DFT results

compound  symmetry  functional  volume [Å³/atom]  lab value
BiIn$_{2}$Ni$_{3}$  P$\bar{6}$m2, no. 187  MACE-MPA-0 (machine-learned potential)  18.4  -
Li$_{3}$Tl  Fm$\bar{3}$m, no. 225  DFT (PBEsol)  17.8  volume = 18.55 Å³/atom (diffraction)